DFT results

compound; symmetry; case; functional; remark; result; experiment
AlCu₄W; Cmmm; -; rev-vdW-DF2; -; density of states within about 0.2 eV of the Fermi level 0.508 states/eV per atom; -
MgO2; Pa-3; -3% biaxial strain in the (001) plane; DFT-PBEsol; -; "energy relative to the unstrained cell 17.35 meV/atom; mean in-plane stress, positive in tension -9.878 GPa"; -
Ba₁₀P₇Sb; C2; -; DFT-PBEsol; -; volume 32.3 Å³ per atom; -
KSc2FeO6; R-3; -; hybrid DFT (HSE06); -; calculated band gap 2.55 eV; -
Heusler Co₂GaTa; -; (001) biaxial strain, ε = -1.2%; DFT-PBEsol; -; "density of states within about 0.2 eV of the Fermi level 0.492 states/eV per atom; mean Fermi velocity 2.708 10⁵ m/s; spin polarisation near the Fermi level 4.55 %; largest spin moment on one atom 0.962 μB; energy relative to the unstrained cell 3.143 meV/atom; mean in-plane stress, positive in tension -2.670 GPa"; -
magnesia; R3m; lattice fixed to that of ZnO; PET-OMAD-S (machine-learned potential); -; lowest optical phonon at the zone centre (negative if imaginary) 111.0 cm⁻¹; -
In₂N₄SiZn; Pm; -; DFT (r2SCAN); -; calculated band gap 0.71 eV; -
Cl₅K₂P; I4mm; -; SevenNet-l3i5 (machine-learned potential); -; formation energy -1.30 eV per atom; -
AsGa₂In₂NP₂; Pmm2; -; DFT (r2SCAN); -; mean distance from Ga to its nearest neighbour 2.258 Å; -
AlB₇N₈; P3m1; (0001) biaxial strain, ε = +0.5%; PET-OMat-S (machine-learned potential); -; "mean lattice thermal conductivity at 300 K 212.9 W/(m K); lattice thermal conductivity across the c axis at 300 K 275.8 W/(m K); lattice thermal conductivity along the c axis at 300 K 87.13 W/(m K); mean lattice thermal conductivity at 300 K with a single isotope of each element 277.9 W/(m K)"; -
Al₂CS; I-42d; -; OFR2; -; mean electron effective mass 0.33 electron masses; -
HfPt₂SSe₅; P3m1; -; vdW-DF3-opt1; -; density of states within about 0.2 eV of the Fermi level 0.105 states/eV per atom; -
magnesium tantalate; Imm2; -; MACE-MPA-0 (machine-learned potential); -; volume 12.5 Å³ per atom; MgTa2O6 (P42/mnm): volume 11.38 Å³/atom (diffraction)
Ba₄O₅Pb; I4; (001) biaxial strain, ε = +1%; DFT-PBEsol; -; "lowest optical phonon at the zone centre (negative if imaginary) -71.03 cm⁻¹; mean electronic relative permittivity 4.995; long-wavelength refractive index (mean over directions) 2.235; birefringence (extraordinary less ordinary index) -0.040"; -
GeRb₂Te₄Zn; I-42m; -; DFT (LDA); doubtful: the gap is so narrow that the bands may be inverted; hole mass (harmonic mean over directions) 0.621 m_e; -
Ru₃Ti₂Zr; P4/mmm; -; WC; -; density of states within about 0.2 eV of the Fermi level 0.281 states/eV per atom; -